Task: estimate the GGA-PBEsol result for the (10-10) surface of CeNiZn (P-62m) (11.9 Å film).
Answer: surface energy 1.61 J/m2

Task: estimate the HSE06 hybrid DFT result for the MnFe₄PtNi₂ (010) surface (No. 8) (4.1 Å film).
Answer: net magnetic moment 2.36 μB/atom

Q: What does DFT-LDA give for Sc3Cu3SiGe2 (P-62m) (remark: doubtful: it includes the strain energy of another functional's geometry)?
A: The formation energy is -0.72 eV/atom.

Task: estimate the GGA-PBEsol result for TbSeO₃Cl (No. 62).
Answer: formation energy -2.04 eV/atom

Task: estimate the GGA-PBEsol result for the MgNiN (110) surface (No. 123) (13.2 Å film).
Answer: surface energy 0.86 J/m2

Q: What does HSE06 hybrid DFT give for a selenium-for-tellurium substitution (Se(Te)) (6-fold site) in Nb₃Te₄ (No. 176) (1 in 16)?
A: The substitution energy is -0.63 eV.

Q: What does r2SCAN meta-GGA give for a cobalt-for-gallium substitution (Co(Ga)) (4-fold site) in Ca₂Ga₂O₅ (No. 46) (25% Co)?
A: The calculated widest gap near the Fermi level is 1.274 eV and the calculated gap between filled and empty levels is 1.274 eV.

Q: What does r2SCAN meta-GGA give for the Zr₆Ru₅Pd (001) surface (No. 71) (6.9 Å film)?
A: The work function is 4.25 eV.

Task: estimate the GGA-PBEsol result for CoPd (No. 187).
Answer: net magnetic moment 1.09 μB/atom
Measurements on CoPd (alloy, Fm-3m) find a saturation moment per atom of 1.165 μB (magnetic induction).

Q: What does r2SCAN meta-GGA give for a nickel-for-palladium substitution (Ni(Pd)) (next to 6 Sn and 3 Y) in YPdSn (No. 157) (1 in 9)?
A: The substitution energy is 0.72 eV.

Task: estimate the r2SCAN+D4 result for CuBiS₂ (No. 43).
Answer: volume 21.8 Å³/atom
Measurements on CuBiS2 (Pnma) find a volume of 21.81 Å³/atom (diffraction).

Q: What does r2SCAN+D3(BJ)-ATM give for a hafnium-for-magnesium substitution (Hf(Mg)) in double perovskite MgLa₂GeO₆ (1 in 4)?
A: The substitution energy is 3.14 eV.

Q: What does HSE06 hybrid DFT give for TaCo (No. 194) (remark: doubtful: it includes the strain energy of another functional's geometry)?
A: The formation energy is 0.12 eV/atom.

Q: What does rSCAN give for Pd substituting for Ga in Ga2S2Te (I41md) (1 in 12) (remark: doubtful: it includes the strain energy of another functional's geometry)?
A: The substitution energy is 2.78 eV.

Q: What does rev-vdW-DF2 give for LaScCu₄ (No. 191) (remark: doubtful: it includes the strain energy of another functional's geometry)?
A: The formation energy is -0.25 eV/atom.

Q: What does HSE06 hybrid DFT give for Hf₅ZrC₃O₂ (No. 1)?
A: The density of states within about 0.4 eV of the Fermi level is 0.229 states/eV per atom and the energy of mixing from Zr6C3O2 and Hf6C3O2 in the C2/m structure is -2.556 meV/atom.

Task: estimate the HSE06 hybrid DFT result for the ordered LaAgSi₀.₅Sn₀.₅ (112̄0) surface (No. 156) (7.0 Å film) (remark: doubtful: it includes the strain energy of another functional's geometry).
Answer: surface energy 1.11 J/m2

Task: estimate the HISS result for the BaMg₂FeH₈ (101̄0) surface (No. 164) (11.7 Å film).
Answer: calculated smallest direct gap 4.518 eV

Task: estimate the r2SCAN+SOC result for the Y₄RuPt₃ (110) surface (No. 123) (12.1 Å film).
Answer: density of states within about 0.2 eV of the Fermi level 0.590 states/eV per atom

Task: estimate the optB88-vdW result for SnO2 (P-3m1) (remark: doubtful).
Answer: hole mass (harmonic mean over directions) 1.348 m_e

Task: estimate the HSEsol+SOC result for the L21 TaNi₂Al (110) surface (10.5 Å film).
Answer: calculated band gap 0.00 eV
Experiment gives bulk TaNi2Al (Heusler, Fm-3m) a band gap of 0 eV (a metal, no gap).

Q: What does r2SCAN meta-GGA give for the Ru₃CoNi₂ (010) surface (No. 8) (5.2 Å film)?
A: The density of states within about 0.2 eV of the Fermi level is 1.198 states/eV per atom, the spin polarisation near the Fermi level is -11.89 % and the largest spin moment on one atom is 1.978 μB.

Task: estimate the EAM (force field) result for FeCo5 (P-62m).
Answer: volume 11.2 Å³/atom

Task: estimate the HISS+SOC result for the PbVO₃Cl (001) surface (No. 62) (7.1 Å film).
Answer: calculated band gap 4.01 eV
As measured, bulk PbVO3Cl (Pnma) has a band gap of 2.25 eV (powder, diffuse reflectance).

Q: What does HISS give for La₆In₂N (No. 225)?
A: The calculated band gap is 0.00 eV.

Q: What does BEEF-vdW give for Sc₂GeSe (No. 166) (remark: doubtful: it includes the strain energy of another functional's geometry)?
A: The formation energy is -1.20 eV/atom.

Task: estimate the HSE06 hybrid DFT result for the Cs₂GeF₂Cl₄ (100) surface (No. 139) (14.0 Å film).
Answer: ionization energy 7.67 eV

Q: What does PET-OMat-S (machine-learned potential) give for CsHg₂GaSe₄ (No. 23)?
A: The volume is 35.2 Å³/atom.

Task: estimate the N12 result for the Li₃OsO₄ (010) surface (No. 12) (4.3 Å film) (remark: not the ground state).
Answer: work function 4.29 eV

Task: estimate the r2SCAN+rVV10+SOC result for a neutral La vacancy in La2Ni3IrSn4 (P-4m2) (30-atom cell).
Answer: density of states within about 0.4 eV of the Fermi level 0.626 states/eV per atom

Q: What does r2SCAN+SOC give for the SrIrSi (100) surface (No. 129) (12.2 Å film)?
A: The work function is 3.15 eV.

Q: What does BEEF-vdW give for MnPt8 (I4/mmm)?
A: The net magnetic moment is 0.54 μB/atom.